DFT results

Crystal & expt. & Functional & Remark & Maximum zone-center phonon frequency (no LO-TO splitting) [cm⁻¹] \\
\hline
zinc-blende SiGe & Si0.5Ge0.5 (diamond-type random alloy, Fd-3m): highest zone-centre phonon = 490 cm⁻¹ (film, 300 K, Raman scattering) & DFT (PBE) & without LO-TO splitting & 401 \\